DFT results

* cubic perovskite AgNiF3: r²SCAN net magnetic moment 0.00 μB/atom
* tetragonal Ti3Al (No. 139): r²SCAN bulk modulus 111 GPa; vs expt.: Ti3Al (P63/mmc): bulk modulus 113 GPa
* triclinic Sr8Zn4Ta3SbO20F4 (No. 2): r²SCAN+rVV10 density 6.62 g/cm³, energy above competing phases 35 meV/atom, cohesive energy 5.74 eV/atom
* triclinic Ag8CuMg15Ga7SnS32 (01-1) surface (No. 1): r²SCAN surface energy 0.59 J/m2
* hexagonal Sc5BiSb4 (No. 194): r²SCAN+rVV10 volume 26.0 Å³/atom
* tetragonal SrY2Te4 (No. 122), neutral V_Y: r²SCAN+rVV10 change of the net moment by a vacancy 1 μB
* paracostibite (CoSbS), (001) face, no spin: r²SCAN ionization energy 5.29 eV
* fcc Co (331) surface: r²SCAN work function 4.62 eV; vs expt.: Co (fcc, Fm-3m): work function 5 eV